Calculated properties

[HSE06@PBE] indium aluminum phosphide InAlP2 in P-4m2, in the unit cell of GaAlP2: calculated band gap = 2.06 eV; vs expt.: Al0.5In0.5P (alloy, F-43m): smallest direct gap = 2.69 eV (film, 5 K)
[optB88-vdW+U] magnesium zinc tin oxide MgZnSn2O6 in R3: electron effective mass = 0.25 electron masses
[PBEsol] InGaN2 in P-4m2: lattice constant a = 3.339 Å, lattice constant c = 4.787 Å, density = 6.613 g/cm³, mean distance to the nearest neighbour = 2.016 Å, shortest distance from N to its first shell of neighbours = 1.974 Å, longest distance from N to its first shell of neighbours = 2.141 Å
[RPBE] HfSe2 in P-3m1, on the lattice of HfS2: density of states within about 0.2 eV of the Fermi level = 0.115 states/eV per atom